Calculated properties

Task: estimate the r²SCAN result for Al3Co2Mn5 (P4/mmm).
Answer: total magnetic moment per atom 0.00 Bohr magnetons per atom

Task: estimate the r²SCAN result for TlRu2Mn4Te2 (P4/mmm).
Answer: formation enthalpy -0.26 eV atom⁻¹

Task: estimate the r²SCAN result for Mn4AsP3 (P-6m2).
Answer: density 5.18 g/cm³, decomposition energy (negative if stable) 156 meV per atom, cohesive energy (E_coh) 3.62 eV atom⁻¹ and DOS(EF) 0.26 per eV per atom

Q: What does r²SCAN+U give for FeMnLaO6 (P312)?
A: The volume is 12.2 Å^3/atom.

Task: estimate the r²SCAN result for LiCsCl2 (P4/nmm) (remark: the crystal is unstable).
Answer: Vox vs. Li 3.91 V

Task: estimate the r²SCAN result for AlSr2BaO4F (I4/mcm).
Answer: density 5.26 g/cm³, decomposition energy (negative if stable) -12 meV per atom and cohesive energy (E_coh) 5.75 eV atom⁻¹

Task: estimate the r²SCAN result for ZnLuPO (R-3m).
Answer: in-plane strain for the best match to the Si(111) substrate without symmetry breaking 0.5 %, minimum matching area on Si(111) within 2% lattice mismatch 13 Å², misfit strain ε on Si(111) (optimal simple match with symmetry preserved) 0.5 % and in-plane strain for the best simple epitaxial match to the silicon (111) substrate 0.5 %

As measured, MnO (Fm-3m) has a density of 5.37 g/cm³ (296 K).
Q: What does PBE+U give for MnO (P42/mnm)?
A: The density is 4.03 g/cm³.

Task: estimate the r²SCAN+U result for Mn4AsCl5 (I41/amd).
Answer: density 3.53 g/cm³ and decomposition energy (negative if stable) -9 meV per atom

Task: estimate the r²SCAN result for CsCl-type cobalt monosilicide (Pm-3m).
Answer: volume 10.6 Å^3/atom

Task: estimate the r²SCAN result for Co5Si2 (P-3m1).
Answer: total magnetic moment per atom 0.91 Bohr magnetons per atom

Task: estimate the r²SCAN result for Be2Co13Mn3Si2 (P4/mmm).
Answer: volume 10.7 Å^3/atom

When RuSc (Pm-3m) is measured, the formation enthalpy is -0.4612 eV/atom (powder, direct synthesis calorimetry).
Task: estimate the GGA-PBEsol result for CsCl-type RuSc.
Answer: formation enthalpy -0.49 eV atom⁻¹

Task: estimate the r²SCAN result for Fe4Pb2Ba3O11 (I4/mmm).
Answer: formation enthalpy -2.03 eV atom⁻¹

Q: What does r²SCAN give for KFeS2 (C2/c)?
A: The total magnetic moment per atom is 0.00 Bohr magnetons per atom.

Q: What does r²SCAN give for PdMnTe (F-43m)?
A: The formation enthalpy is -0.46 eV atom⁻¹.

Task: estimate the r²SCAN result for Co5Fe4Mn (P4/m).
Answer: volume 11.5 Å^3/atom

Task: estimate the r²SCAN result for Fe2CsPTe (I4mm).
Answer: calculated E_gap 0.55 eV

Task: estimate the r²SCAN result for dibarium ferrite (P4/mmm).
Answer: formation enthalpy -2.30 eV atom⁻¹

Task: estimate the r²SCAN+U result for Cr2MnCl6 (P4_2/mmc).
Answer: density 2.32 g/cm³ and decomposition energy (negative if stable) 173 meV per atom

Task: estimate the r²SCAN result for AlNiMn (P4mm).
Answer: volume 12.5 Å^3/atom

Task: estimate the r²SCAN result for Ni5Cu2O8 (Immm).
Answer: site magnetic moment (max.) 1.58 Bohr magnetons, unsigned degree of spin polarisation at EF 85 % and ferromagnetic stabilization energy relative to the lowest competing magnetic order -142 meV per magnetic atom

Task: estimate the r²SCAN result for MoSr3ON3F (R3m).
Answer: in-plane strain for the best match to the Si(111) substrate without symmetry breaking 0.5 %, minimum matching area on Si(111) within 2% lattice mismatch 51 Å², misfit strain ε on Si(111) (optimal simple match with symmetry preserved) 0.5 % and in-plane strain for the best simple epitaxial match to the silicon (111) substrate 0.5 %

Q: What does r²SCAN give for RhMn (Pm-3m)?
A: The density is 9.38 g/cm³, the cohesive energy (E_coh) is 4.75 eV atom⁻¹ and the DOS(EF) is 0.812 per eV per atom.